First-principles data

Task: estimate the r2SCAN result for La3ScO6 in R-3.
Answer: bulk modulus 130 GPa

Q: What does r2SCAN give for IrPt in R-3m?
A: The bulk modulus is 325 GPa.
Experimentally, Ir0.5Pt0.5 (fcc solid solution, Fm-3m) has a bulk modulus of 321 GPa (300 K, synchrotron XRD in diamond anvil cell).

Task: estimate the r2SCAN+rVV10 result for CsTbZnSe3 in Cmcm.
Answer: bulk modulus 29 GPa

Q: What does r2SCAN give for MgTi3N4 in Cmmm?
A: The bulk modulus is 261 GPa.